DFT results

Q: What does r2SCAN+rVV10 give for a phosphorus-on-aluminum substitution in AgAlO₂ [Pna2₁, No. 33] (1/8 substitution)?
A: The calculated largest energy gap near the Fermi level is 0.992 eV and the calculated electronic gap between occupied and empty levels is 0.000 eV.
In experiments on undoped AgAlO2 (orthorhombic β, Pna21), the band gap is 2.95 eV.

Q: What does r2SCANh give for Cr substituting for Sb (3-fold site) in stibnite Sb2S3 [Pnma] (1 in 16)?
A: The calculated largest energy gap near the Fermi level is 1.661 eV, the calculated electronic gap between occupied and empty levels is 1.661 eV, the total spin moment per cell is 3 μ_B and the highest spin moment of any atom is 2.931 μ_B.
Experiment gives undoped Sb2S3 (Pnma) a band gap of 1.62 eV.

Task: estimate the r2SCAN+rVV10 result for a fluorine-on-oxygen substitution (5-fold site) in RbLiCrO₄ [P6₃, No. 173] (1/24 substitution) (remark: doubtful: the run may have ended in a false, metastable or unconverged electronic or spin state).
Answer: calculated largest energy gap near the Fermi level 2.704 eV

Task: estimate the GGA-PBEsol result for RaBiO₂I [Cmcm, No. 63].
Answer: calculated largest energy gap near the Fermi level 2.819 eV and calculated electronic gap between occupied and empty levels 2.819 eV

Task: estimate the HSE result for a cadmium-on-copper substitution in Cu₂ZnI₄ [I4̄2m, No. 121] (1/10 substitution).
Answer: calculated largest energy gap near the Fermi level 1.716 eV, calculated electronic gap between occupied and empty levels 0.718 eV, total spin moment per cell 1 μ_B and highest spin moment of any atom 0.285 μ_B
In the lab, Cu2ZnI4 (I-42m) shows a band gap of 3.1 eV (film, optical absorption).

Task: estimate the B1WC result for the neutral tellurium vacancy (site 1 of 4) in RbSc₅Te₈ [C2/m, No. 12] (supercell of 28 atoms) (remark: doubtful: the k-mesh, or the interpolation on it, may be too coarse).
Answer: calculated largest energy gap near the Fermi level 0.617 eV, total spin moment per cell 2 μ_B and highest spin moment of any atom 0.198 μ_B

Task: estimate the HSE result for the neutral nitrogen vacancy (site 3 of 4) in ScAlN₂ [P2/m, No. 10] (supercell of 24 atoms).
Answer: calculated largest energy gap near the Fermi level 0.809 eV and calculated electronic gap between occupied and empty levels 0.000 eV

Task: estimate the B1WC result for GaI2 [Cm].
Answer: calculated largest energy gap near the Fermi level 3.171 eV and calculated electronic gap between occupied and empty levels 3.171 eV

Q: What does HSE give for a germanium-on-tin substitution in cubic perovskite BaSnO₃ (1/8 substitution)?
A: The calculated largest energy gap near the Fermi level is 2.281 eV and the calculated electronic gap between occupied and empty levels is 2.281 eV.
When undoped BaSnO3 (cubic perovskite, Pm-3m) is measured, the band gap is 2.99 eV (single crystal, 297 K, indirect, optical transmission).

Q: What does HSE give for a tin-on-germanium substitution in Zn₂GeO₄ [I4₁/amd, No. 141] (1/4 substitution) (remark: doubtful)?
A: The calculated largest energy gap near the Fermi level is 3.029 eV.
Measurements on undoped Zn2GeO4 (R-3) find a band gap of 4.68 eV.

Task: estimate the HSEsol result for an antimony-on-gallium substitution in wurtzite GaAs (1/18 substitution) (remark: doubtful).
Answer: calculated largest energy gap near the Fermi level 0.422 eV and total spin moment per cell 0.000 μ_B
As measured, undoped GaAs (phase not stated) has a band gap of 1.43 eV (near room temperature).

Task: estimate the HISS result for N substituting for O (next to 1 As and 3 H) in NaH4AsO5 [P21/m] (5% N) (remark: doubtful: the cell isn't fully relaxed).
Answer: calculated largest energy gap near the Fermi level 4.080 eV, calculated electronic gap between occupied and empty levels 4.080 eV, total spin moment per cell 1 μ_B and highest spin moment of any atom 0.599 μ_B

Task: estimate the DD-r2SCANH result for neutral interstitial arsenic in BaVAsO₆ [P312, No. 149] (supercell of 27 atoms).
Answer: calculated largest energy gap near the Fermi level 3.461 eV, calculated electronic gap between occupied and empty levels 3.461 eV, total spin moment per cell 3 μ_B and highest spin moment of any atom 0.843 μ_B

Q: What does MS-B86bl give for a neutral Cu-on-Ag antisite in Ag3CuF8 [R-3m] (24-atom cell) (remark: doubtful: the run may have ended in a false, metastable or unconverged electronic or spin state)?
A: The calculated largest energy gap near the Fermi level is 2.475 eV.

Task: estimate the M06-SX result for In₅GaP₅As [Pmm2, No. 25].
Answer: calculated largest energy gap near the Fermi level 1.329 eV and calculated electronic gap between occupied and empty levels 1.329 eV

Q: What does r²SCAN give for Ca₃Ga₂P₄ [C2/c, No. 15]?
A: The calculated largest energy gap near the Fermi level is 1.306 eV and the calculated electronic gap between occupied and empty levels is 1.306 eV.

Q: What does DFT-LDA give for a magnesium-on-lithium substitution in LiO [C2/m, No. 12] (1/24 substitution) (remark: doubtful)?
A: The calculated largest energy gap near the Fermi level is 1.569 eV.
Experiment gives undoped LiO (P63/mmc) an optical gap of 3.0 eV (powder, 295 K, UV/Vis diffuse reflectance).

Q: What does DD-RSH-CAM give for RbKMgCl₄ [I4mm, No. 107]?
A: The calculated largest energy gap near the Fermi level is 8.531 eV and the calculated electronic gap between occupied and empty levels is 8.531 eV.

Q: What does HSE give for MgZnSe₂ [Pmc2₁, No. 26]?
A: The calculated largest energy gap near the Fermi level is 2.957 eV and the calculated electronic gap between occupied and empty levels is 2.957 eV.

Task: estimate the HSEsol result for a neutral In-on-Sc antisite in ScIn2AlN4 [R-3m] (32-atom cell).
Answer: calculated largest energy gap near the Fermi level 2.512 eV and calculated electronic gap between occupied and empty levels 2.512 eV

Task: estimate the r2SCAN+D3(BJ) result for AgGaSe₂O₈ [C2/m, No. 12].
Answer: calculated largest energy gap near the Fermi level 1.885 eV and calculated electronic gap between occupied and empty levels 1.885 eV

Task: estimate the mBJ result for an arsenic-on-selenium substitution in Sb₆S₂Se₂Te₅ [C2/m, No. 12] (with 16.7% arsenic).
Answer: calculated largest energy gap near the Fermi level 0.500 eV and calculated electronic gap between occupied and empty levels 0.000 eV

Q: What does HSE give for Sr₃SiO₅ [P4/ncc, No. 130]?
A: The calculated largest energy gap near the Fermi level is 5.497 eV and the calculated electronic gap between occupied and empty levels is 5.497 eV.

Task: estimate the r²SCAN result for a neutral In interstitial in In2Ga2BAs5 [Cm] (50-atom cell) (remark: doubtful: the moment doesn't fit the electron count, so bands are partly filled on this k-mesh).
Answer: calculated largest energy gap near the Fermi level 0.354 eV and calculated electronic gap between occupied and empty levels 0.000 eV